Calculated properties

formula, symmetry, system, lab value, functional, result
VTa5C6, P-3m1, uniaxial [11-20] strain of +3%, -, GGA-PBE, cell parameter a 3.152 Å; length of lattice vector c 15.16 Å; calculated density 12.86 g/cm3; mean NN distance 2.199 Å; shortest center-to-vertex distance in the C coordination polyhedron 2.144 Å; distance from carbon to the furthest atom in its first coordination sphere 2.264 Å
hexagonal hafnium diboride, -, uniaxial [0001] strain of -0.8%, "unstrained HfB2 (AlB2 type, P6/mmm): density = 11.2 g/cm³ (X-ray density); unstrained HfB2 (ZrB2 type, hexagonal, P6/mmm): a = 3.141, c = 3.47 Å (X-ray diffraction)", r²SCAN, cell parameter a 3.139 Å; length of lattice vector c 3.450 Å; calculated density 11.29 g/cm3; mean NN distance 2.042 Å; shortest center-to-vertex distance in the Hf coordination polyhedron 2.502 Å; distance from hafnium to the furthest atom in its first coordination sphere 2.502 Å
HfZrTi2O8, Pmm2, -, -, GGA-PBEsol, cell parameter a 3.874 Å; lattice parameter b 3.889 Å; length of lattice vector c 10.10 Å; calculated density 5.386 g/cm3; mean NN distance 1.978 Å; shortest center-to-vertex distance in the O coordination polyhedron 1.934 Å
PbZnPdRu, P4mm, -1.6% isotropic strain within the (001) plane, -, GGA-PBEsol, cell parameter a 3.174 Å; length of lattice vector c 6.294 Å; calculated density 12.57 g/cm3; mean NN distance 2.685 Å; shortest center-to-vertex distance in the Pd coordination polyhedron 2.668 Å; distance from palladium to the furthest atom in its first coordination sphere 3.443 Å
NbTaLi2O6, R3, -1% isotropic strain within the (0001) plane, -, GGA-PBE, cell parameter a 5.137 Å; length of lattice vector c 14.04 Å; calculated density 5.957 g/cm3; mean NN distance 1.932 Å; shortest center-to-vertex distance in the Ta coordination polyhedron 1.910 Å; distance from tantalum to the furthest atom in its first coordination sphere 2.112 Å
ZrTiBa2O6, P4/mmm, -, -, GGA-PBEsol, cell parameter a 4.097 Å; length of lattice vector c 8.131 Å; calculated density 6.202 g/cm3; mean NN distance 2.173 Å; shortest center-to-vertex distance in the Zr coordination polyhedron 2.048 Å; distance from zirconium to the furthest atom in its first coordination sphere 2.122 Å
anatase titanium dioxide, -, uniaxial [001] strain of -2.25%, "unstrained TiO2 (anatase, I41/amd): a = 3.782, c = 9.502 Å (single crystal, diffraction), density = 3.8 g/cm³", GGA-PBE, cell parameter a 3.828 Å; length of lattice vector c 9.493 Å; calculated density 3.813 g/cm3; mean NN distance 1.953 Å; shortest center-to-vertex distance in the Ti coordination polyhedron 1.953 Å; distance from titanium to the furthest atom in its first coordination sphere 1.987 Å
magnesium phosphide (Mg3P2), Pn-3m, -, a = 5.92 Å (diffraction); Mg3P2 (Ia-3): density = 2.055 g/cm³, GGA-PBE, cell parameter a 6.020 Å; calculated density 2.053 g/cm3; mean NN distance 2.607 Å
Sb2Se2Te, R-3m, +1% isotropic strain within the (0001) plane, "unstrained Sb2Se2Te (tetradymite type, R-3m): a = 4.115 Å", PBE+D3(BJ), cell parameter a 4.150 Å; length of lattice vector c 28.26 Å; calculated density 6.252 g/cm3; mean NN distance 2.890 Å; shortest center-to-vertex distance in the Te coordination polyhedron 3.140 Å; distance from tellurium to the furthest atom in its first coordination sphere 3.140 Å
Fe4TiLaSi4, C2/m, uniaxial [010] strain of +3%, -, GGA-PBE, cell parameter a 10.10 Å; lattice parameter b 4.049 Å; length of lattice vector c 7.771 Å; calculated density 5.879 g/cm3; mean NN distance 2.373 Å; shortest center-to-vertex distance in the Si coordination polyhedron 2.195 Å
AuYK2Cl6, Fm-3m, -, -, GGA-PBE, cell parameter a 10.71 Å; calculated density 3.119 g/cm3; mean NN distance 2.868 Å
NbTa3N4O4, Cm, -, -, r²SCAN, cell parameter a 13.07 Å; lattice parameter b 3.862 Å; length of lattice vector c 6.741 Å; calculated density 7.742 g/cm3; mean NN distance 1.944 Å; lattice parameter β (conventional cell) 107.7 deg
Al8Cu2PtRu, C222, -1.5% isotropic strain within the (001) plane, -, r²SCAN, cell parameter a 4.929 Å; lattice parameter b 8.366 Å; length of lattice vector c 8.645 Å; calculated density 5.954 g/cm3; mean NN distance 2.520 Å; shortest center-to-vertex distance in the Al coordination polyhedron 2.542 Å
Co5Y, P6/mmm, -0.5% isotropic strain within the (0001) plane, "unstrained Co5Y (P6/mmm): a = 4.94, c = 3.98 Å, density = 7.69 g/cm³ (approximate)", GGA-PBEsol, cell parameter a 4.803 Å; length of lattice vector c 3.910 Å; calculated density 8.156 g/cm3; mean NN distance 2.459 Å; shortest center-to-vertex distance in the Y coordination polyhedron 2.773 Å; distance from yttrium to the furthest atom in its first coordination sphere 3.096 Å
YAl2Ge2, P-3m1, -, "a = 4.205, c = 6.699 Å (diffraction)", GGA-PBE, cell parameter a 4.285 Å; length of lattice vector c 6.612 Å; calculated density 4.550 g/cm3; mean NN distance 2.644 Å
cubic barium titanate, Pm-3m, -1.2% isotropic strain within the (111) plane, "unstrained BaTiO3 (cubic perovskite, Pm-3m): a = 4.012 Å (above 200 C); unstrained BaTiO3 (cubic, Pm-3m): density = 6.02 g/cm³", GGA-PBE, cell parameter a 4.006 Å; calculated density 6.025 g/cm3; mean NN distance 2.165 Å; shortest center-to-vertex distance in the Ba coordination polyhedron 2.815 Å; distance from barium to the furthest atom in its first coordination sphere 2.850 Å; (111) out-of-plane strain 0.640 %
WNbO4, Cmmm, +3% isotropic strain within the (001) plane, -, GGA-PBE, cell parameter a 7.247 Å; lattice parameter b 7.308 Å; length of lattice vector c 2.742 Å; calculated density 7.790 g/cm3; mean NN distance 2.045 Å; shortest center-to-vertex distance in the Nb coordination polyhedron 2.117 Å
wurtzite aluminum antimonide, P6_3mc, -, AlSb (F-43m): density = 4.3 g/cm³, GGA-PBEsol, cell parameter a 4.339 Å; length of lattice vector c 7.144 Å; calculated density 4.241 g/cm3; mean NN distance 2.662 Å; smallest separation between any aluminum atom and another atom 2.662 Å
Ta, Im-3m, at 5 GPa, "Ta (Im-3m) at ambient pressure: density = 16.65 g/cm³ (initial density of shock-compression samples); Ta (bcc, Im-3m) at ambient pressure: a = 3.32 Å", GGA-PBE, cell parameter a 3.292 Å; calculated density 16.85 g/cm3; mean NN distance 2.851 Å; shortest center-to-vertex distance in the Ta coordination polyhedron 2.851 Å; distance from tantalum to the furthest atom in its first coordination sphere 2.851 Å; volumetric change -2.424 %
V2AgLiCs4O8, Cm, -, -, GGA-PBEsol, cell parameter a 12.37 Å; lattice parameter b 6.010 Å; length of lattice vector c 8.316 Å; calculated density 4.708 g/cm3; mean NN distance 2.085 Å; lattice parameter β (conventional cell) 90.07 deg
Ni2Sr3As4, C2/c, -, -, GGA-PBE, cell parameter a 8.779 Å; lattice parameter b 17.47 Å; length of lattice vector c 6.457 Å; lattice parameter β (conventional cell) 112.3 deg
β-strontium disilicide, -, +0.75% isotropic strain within the (001) plane, "SrSi2 (α-ThSi2 type, I41/amd): density = 3.51 g/cm³ (high-pressure high-temperature synthesised form, X-ray diffraction); unstrained SrSi2 (α-ThSi2 type, I41/amd): a = 4.438, c = 13.83 Å", GGA-PBEsol, cell parameter a 4.431 Å; length of lattice vector c 13.72 Å; calculated density 3.545 g/cm3; mean NN distance 2.607 Å; shortest center-to-vertex distance in the Si coordination polyhedron 2.325 Å; distance from silicon to the furthest atom in its first coordination sphere 2.476 Å
alpha-quartz silica, -, +2% isotropic strain within the (0001) plane, "unstrained SiO2 (low quartz (trigonal), P3121): a = 4.91, c = 5.4 Å (low-temperature form, called beta in source); unstrained SiO2 (β-quartz (low-temperature form, trigonal), P3121): density = 2.65 g/cm³ (293 K)", GGA-PBEsol, cell parameter a 5.058 Å; length of lattice vector c 5.439 Å; calculated density 2.484 g/cm3; mean NN distance 1.622 Å; shortest center-to-vertex distance in the O coordination polyhedron 1.622 Å; distance from oxygen to the furthest atom in its first coordination sphere 1.624 Å
LaYSc2O6, P-6m2, -, -, GGA-PBE, cell parameter a 3.676 Å; length of lattice vector c 24.81 Å; calculated density 4.732 g/cm3; mean NN distance 2.131 Å; shortest center-to-vertex distance in the Y coordination polyhedron 2.330 Å; distance from yttrium to the furthest atom in its first coordination sphere 2.333 Å
AlTiBi2O6, Amm2, uniaxial [010] strain of -2%, -, GGA-PBEsol, cell parameter a 7.774 Å; lattice parameter b 5.369 Å; length of lattice vector c 5.619 Å; calculated density 8.338 g/cm3; mean NN distance 1.959 Å; shortest center-to-vertex distance in the O coordination polyhedron 1.868 Å
Gd2CuO4, P21/c, -, -, PBE+U, cell parameter a 6.630 Å; lattice parameter b 5.554 Å; length of lattice vector c 5.551 Å; lattice parameter β (conventional cell) 114.1 deg
AlBiO3, R3m, +3% isotropic strain within the (0001) plane, "unstrained AlBiO3 (perovskite, R3c): density = 8.201 g/cm³ (from unit-cell volume)", r²SCAN, cell parameter a 5.530 Å; length of lattice vector c 6.675 Å; calculated density 8.000 g/cm3; mean NN distance 1.958 Å; shortest center-to-vertex distance in the O coordination polyhedron 1.888 Å; (0001) out-of-plane strain -0.624 %
N-phase sodium niobate, -, +1.6% isotropic strain within the (0001) plane, "unstrained NaNbO3 (R3c): a = 5.486, c = 13.73 Å (84 K, diffraction); unstrained NaNbO3 (lueshite, Pbcm): density = 4.44 g/cm³", GGA-PBEsol, cell parameter a 5.571 Å; length of lattice vector c 13.56 Å; calculated density 4.479 g/cm3; mean NN distance 2.012 Å; shortest center-to-vertex distance in the Na coordination polyhedron 2.482 Å; distance from sodium to the furthest atom in its first coordination sphere 2.560 Å
Co3SiO5, Pmn21, -, -, PBE+U, cell parameter a 6.702 Å; lattice parameter b 4.509 Å; length of lattice vector c 6.540 Å
ordered Sn0.3125Ge0.6875, Pm, -0.8% isotropic strain within the (001) plane, -, r²SCAN, cell parameter a 7.241 Å; lattice parameter b 4.180 Å; length of lattice vector c 13.87 Å; calculated density 5.508 g/cm3; mean NN distance 2.514 Å; shortest center-to-vertex distance in the Ge coordination polyhedron 2.428 Å
Pb3Ge2Se5, R-3m, at 2 gigapascals, -, GGA-PBEsol, cell parameter a 4.096 Å; length of lattice vector c 50.89 Å; calculated density 7.829 g/cm3; mean NN distance 2.871 Å; shortest center-to-vertex distance in the Se coordination polyhedron 2.790 Å; distance from selenium to the furthest atom in its first coordination sphere 3.000 Å
WMo, Imma, -, -, GGA-PBE, cell parameter a 3.172 Å; lattice parameter b 4.490 Å; length of lattice vector c 8.980 Å; calculated density 14.53 g/cm3; mean NN distance 2.748 Å